Simulation summary

NbOI2 (C2), sheet, 1 layer by r²SCAN+D3(BJ) => ⟨dNN⟩ 2.333 Å, thickness d from the bottommost to the topmost atom 4.596 Å, a 3.906 Å, unit-cell edge length b 7.519 Å
rock-salt zinc monoxide (Fm-3m, cubic) by DFT-PBE => ε(0) 30.2; vs measured: ZnO (P63mc): static permittivity = 9.26
black orthorhombic caesium lead triiodide(010) slab, 7.3 Å slab by DFT-PBE => VBM depth below vacuum 6.16 eV; vs measured: CsPbI3 (orthorhombic perovskite, Pnma): ionisation energy = 6.25 eV (film, UPS with fitted band onset)
Cu2As(100) slab (P4/nmm, tetragonal), 9.6 Å slab by DFT (LDA) (remark: doubtful: it includes the strain energy of another functional's geometry) => E_surf 1.09 J m-2
sulvanite (Cu3VS4) by BLYP => E_f -0.67 eV per atom
In2Ga2PAs3 (Cm) by DFT-PBEsol => volume per atom 24.7 Å3/atom
hcp metallic silver(0001) slab (P63/mmc, hexagonal), 9.7 Å slab by WC => density of states within about 0.2 eV of the Fermi energy 0.310 states/eV per atom
wurtzite indium monoantimonide(11-20) slab, 9.4 Å slab by DFT-HSE06 => conduction band minimum below the vacuum level 3.66 eV; vs measured: InSb (F-43m): electron affinity = 4.59 eV